When monoclinic MoSeS (Pm) (1 + 1 superlattice) is calculated with GFN1-xTB (tight binding) (remark: doubtful: it relaxed to a cell whose proportions differ from the given one's by over 8%), the average volume per atom is 18.8 Å3/atom.
We ran PBE on hexagonal ordered MgCu2Sn0.5Si0.5 (P-6m2) (1 + 1 superlattice) and found that its average volume per atom is 15.7 Å3/atom.
We ran PET-MAD-S 1.6 (machine-learned potential) on orthorhombic SnSi2Ge3 (Imm2) and found that its average volume per atom is 23.6 Å3/atom.
We ran LDA on SrBaHf2O6 (P4/mmm) and found that its average volume per atom is 13.7 Å3/atom.
We ran SevenNet-0 (machine-learned potential) on HfZrW2N4 (P-3m1) (1 + 1 superlattice) and found that its average volume per atom is 10.8 Å3/atom.
When trigonal NbTiC (P3m1) is calculated with PBE, the average volume per atom is 13.6 Å3/atom.
When hexagonal Ta3CN2 (P-6m2) is calculated with LDA, the average volume per atom is 10.6 Å3/atom.
When monoclinic ordered Si2Sn0.5Ge0.5C (Pm) (2 + 2 superlattice) is calculated with PET-OMat-S (machine-learned potential), the average volume per atom is 17.0 Å3/atom.
When cubic perovskite ZrBaO3 is calculated with PBE, the average volume per atom is 15.1 Å3/atom. In the lab, it shows a volume of 14.73 Å³/atom (diffraction).
We ran PBEsol on Cd4S2TeSe (P-4m2) (2 + 2 superlattice) and found that its average volume per atom is 27.9 Å3/atom.
When hexagonal delafossite ScCuO2 is calculated with PBEsol, the average volume per atom is 12.6 Å3/atom. In experiments on it, the volume is 12.77 Å³/atom (100 K, diffraction).
We ran PBEsol on trigonal ordered LiAlPI0.5Br0.5 (P3m1) (1 + 1 superlattice) and found that its average volume per atom is 25.1 Å3/atom.
We ran PET-OMAD-S (machine-learned potential) on orthorhombic ordered Sn0.5Ge0.5S (Cmc21) and found that its average volume per atom is 21.9 Å3/atom.
When orthorhombic TaTiN (Cmmm) is calculated with PET-OMat-S (machine-learned potential), the average volume per atom is 13.0 Å3/atom.
We ran PBE on wurtzite ZnTe and found that its average volume per atom is 29.5 Å3/atom. Experiment gives ZnTe (P63mc) a volume of 27.59 Å³/atom (diffraction).
We ran PBE on orthorhombic ordered Ta0.5Nb0.5Ga3 (Cmme) (2 + 2 superlattice) and found that its average volume per atom is 16.1 Å3/atom.
When WMoCo3Ni3 (P-6m2) (1 + 1 superlattice) is calculated with EAM (force field), the average volume per atom is 12.0 Å3/atom.
When monoclinic ordered Ta0.5Nb0.5WGeSi3 (Pm) (1 + 1 superlattice) is calculated with PBEsol, the average volume per atom is 14.2 Å3/atom.
We ran EAM (force field) on tetragonal Al2Co4WTi (P4/mmm) (2 + 2 superlattice) and found that its average volume per atom is 13.8 Å3/atom.
When trigonal ordered W0.5Mo0.5SeS (P3m1) (4 + 4 superlattice) is calculated with PET-OMAD-S+D3(BJ) (machine-learned potential), the average volume per atom is 17.5 Å3/atom.
We ran PET-OMat-S (machine-learned potential) on hexagonal NiS and found that its average volume per atom is 13.3 Å3/atom. Experiment gives NiS (P63/mmc) a volume of 13.71 Å³/atom (300 K, diffraction).
When tetragonal ordered AlAs0.5P0.5 (P-4m2) (3 + 3 superlattice) is calculated with GFN1-xTB (tight binding), the average volume per atom is 21.5 Å3/atom.
We ran SevenNet-l3i5 (machine-learned potential) on rhombohedral GaInYScN4 (R-3m) (2 + 2 superlattice) and found that its average volume per atom is 12.3 Å3/atom.
When chalcopyrite ZnGeAs2 (I-42d) is calculated with PBEsol, the average volume per atom is 22.4 Å3/atom. Measurements on it find a volume of 22.40 Å³/atom (diffraction).
We ran PBE on zincblende InSb (F-43m) and found that its average volume per atom is 36.5 Å3/atom. When InSb (F-43m) is measured, the volume is 34.12 Å³/atom (diffraction).
We ran PBEsol on rhombohedral NiPtFeMn (R3m) (remark: not the ground state) and found that its average volume per atom is 12.7 Å3/atom.
When tetragonal NiCoFe (I4mm) is calculated with PET-OMat-S (machine-learned potential), the average volume per atom is 11.1 Å3/atom.
When ScTaRu2 (Fm-3m) is calculated with PBEsol, the average volume per atom is 15.5 Å3/atom.
We ran MACE-MPA-0 (machine-learned potential) on monoclinic PtPdGeSi (Pm) (1 + 1 superlattice) and found that its average volume per atom is 15.8 Å3/atom.
We ran PBEsol on Ni3Sn2Sb2 (Cm) and found that its average volume per atom is 17.8 Å3/atom.
We ran PET-MAD-S 1.6 (machine-learned potential) on tetragonal TiSiGe2 (P-4m2) and found that its average volume per atom is 23.2 Å3/atom.
When trigonal SnZrSe2S2 (P3m1) (2 + 2 superlattice) is calculated with PET-OMat-S+D3(BJ) (machine-learned potential), the average volume per atom is 23.9 Å3/atom.